Within r2SCAN, triclinic GaAl(H2S)BrCl5·H2O in P1 is found to have an E_form of -1.16 eV/atom.

Within r2SCAN, cubic MgAl in Pm-3m is found to have an E_form of 0.08 eV/atom.

orthorhombic GaAl6 in Pbcm was studied in r2SCAN, where its E_form equals 0.13 eV/atom.

Within HSE06, cubic BN (boron nitride) in F-43m (non-spin-polarized) is found to have an E_form of -1.29 eV/atom. Experimentally, BN (F-43m) has a formation enthalpy of -266.9 kJ/mol, or -1.383 eV/atom (powder, 298.15 K, fluorine bomb calorimetry).

Within r2SCAN, tetragonal Ge2IrO6 in P42/mnm is found to have an E_form of -1.48 eV/atom.

Within HSE06, monoclinic La2ScGaO6 in P21/c is found to have an E_form of -3.23 eV/atom.

rhombohedral Pt4TeSe3 in R3m was studied in vdW-DF3-opt2, where its E_form equals -0.28 eV/atom.

Within r2SCAN+U, orthorhombic RhWO4 in Cmmm is found to have an E_form of -1.68 eV/atom.